Within r2SCAN, CuPt-ordered Ga2AsP (R3m) is found to have a calculated E_g of 1.5 eV. As measured, Ga2AsP (alloy, F-43m) has a band gap of 2.0 eV (300 K). Mg3FeO4 (C2/m) was studied in r²SCAN+U, where its calculated E_g equals 2.5 eV. Within GW (G0W0@HSE06), Ca₄Sb₂Te (I-42d, #122) is found to have a calculated E_g of 2.3 eV. Within HSE06, In₃AsTe₃ (Cm, #8) is found to have a calculated E_g of 0.5 eV. MgHfF₆ (Fm-3m, #225) was studied in HSE06, where its calculated E_g equals 9.7 eV. Within HSE06, LaGdO₂ (R-3m, #166) is found to have a calculated E_g of 0.0 eV. Within HSE06, HfVO4 (C2/m) is found to have a calculated E_g of 3.2 eV. Within r2SCAN, yttrium sesquichloride (Y₂Cl₃) (C2/m, #12) is found to have a calculated E_g of 0.9 eV. As measured, it has an optical gap of 1.14 eV (at room temperature, from optical reflectance, on a pressed powder).